Simulation summary

## Ca2 P2 Pd1 Zn1 (P-6m2, no. 187)
PBEsol results
remark: without LO-TO splitting
top optical phonon: 337 cm⁻¹

## Pd3 Pt1 W2 (Pmm2, no. 25)
PBEsol results
remark: without LO-TO splitting
top optical phonon: 224 cm⁻¹

## Al2 Ir3 Zr2 (R-3m, no. 166), lattice fixed to that of Zr$_{2}$Ir$_{3}$In$_{2}$
PET-OMat-S (machine-learned potential) results
remark: without LO-TO splitting
top optical phonon: 245 cm⁻¹

## As1 H1 In1 Rb1 (P3m1, no. 156)
PET-OMat-S (machine-learned potential) results
remark: without LO-TO splitting
top optical phonon: 1354 cm⁻¹

## ordered Ga$_{0.2}$Al$_{0.8}$Sb$_{0.2}$As$_{0.8}$ (Imm2, no. 44), at 6 GPa
GFN1-xTB (tight binding) results
remark: without LO-TO splitting
top optical phonon: 412 cm⁻¹

## red lead (Pbam, no. 55), [010] axis strained by +4.5%, remaining dimensions unchanged
PBEsol results
remark: without LO-TO splitting
top optical phonon: 478 cm⁻¹
measured: unstrained Pb3O4 (minium, P42/mbc): highest zone-centre phonon 548 cm⁻¹ (powder, 295 K, micro-Raman)

## Au1 Bi1 O1 Se1 (P4/nmm, no. 129)
r2SCAN+D3(BJ) results
remark: without LO-TO splitting
top optical phonon: 412 cm⁻¹

## S1 Te1 W1 (R3m, no. 160), at 0.5 GPa
rev-vdW-DF2 results
remark: without LO-TO splitting
top optical phonon: 386 cm⁻¹